## GaInPSb (space group Pmm2, No. 25), -1.6% biaxial strain in the (001) plane
PET-OMAD-S+D3(BJ) (machine-learned potential) results
average volume per atom: 25.6 Å^3/atom

## MnCo4In (space group P63mc)
DFT (PBE) results
cell parameter a: 4.799 Å
c lattice constant: 7.806 Å

## CoGaAl (space group F-43m)
DFT (r2SCAN) results
calculated VBM–CBM gap: 0.00 eV

## Br2ClGe3I6Rb3 (space group Cm, No. 8), -0.75% biaxial strain in the (001) plane
MACE-MPA-0+D3(BJ) (machine-learned potential) results
average volume per atom: 38.7 Å^3/atom

## AlGaInP3 (space group P6_3mc, No. 186)
DFT (PBEsol) results
remark: doubtful
total (electronic + ionic) dielectric constant: 12.2

## rocksalt AlN
DFT (PBEsol) results
remark: without LO-TO splitting
highest phonon wavenumber at q = 0 (without LO–TO splitting): 466 1/cm
observed: AlN (F-43m): highest zone-centre phonon 646 cm⁻¹ (film, infrared spectroscopic ellipsometry)

## Mg2SiO4 (space group Fd-3m), +1.8% shear strain between [001] and [110]
MACE-MPA-0 (machine-learned potential) results
lowest zone-centre optic mode frequency (negative when imaginary): 190.3 1/cm

## Al5CuNi3Ru (space group P4mm, No. 99)
DFT (PBEsol) results
density of states within about 0.2 eV of the Fermi energy: 0.329 states/eV per atom

## Ca2HfO6Zr (space group P4/mmm, No. 123), on the lattice of Sr2HfZrO6
DFT (PBEsol) results
average nearest-neighbor distance: 2.226 Å
average distance from the Ca site to its 12 nearest neighbors: 2.912 Å

## Al2Mo (space group Fmmm, No. 69)
DFT (PBEsol) results
remark: without LO-TO splitting
highest phonon wavenumber at q = 0 (without LO–TO splitting): 330 1/cm

## Al5CuW2 (space group P4/mmm, No. 123), -1.6% biaxial strain in the (110) plane
DFT (PBE) results
remark: doubtful
ε⊥ (normal to the (110) plane): 0.544 %

## C6Nb5Si (space group P31m, No. 157)
DFT (PBEsol) results
density of states within about 0.4 eV of the Fermi energy: 0.370 states/eV per atom

## Br3Sb (space group C2/m, No. 12), -1.6% uniaxial strain along [100]
PBE+D3(BJ) results
average volume per atom: 33.6 Å^3/atom
observed: unstrained Br3Sb (P212121): volume 34.39 Å³/atom (diffraction)

## AgGaH6K2 (space group Fm-3m, No. 225), at 3 GPa
DFT (PBEsol) results
density of states within about 0.2 eV of the Fermi energy: 0.096 states/eV per atom

## MoReS2Se2 (space group Pm, No. 6)
DFT (PBE) results
density of states within about 0.4 eV of the Fermi energy: 0.182 states/eV per atom

## O2Ti(B), +0.75% uniaxial strain along [010]
DFT (PBEsol) results
remark: doubtful
reciprocal of the direction-averaged inverse hole effective mass: 3.849 m0
observed: unstrained TiO2 (anatase, I41/amd): hole mass 0.8 m_e (298 K)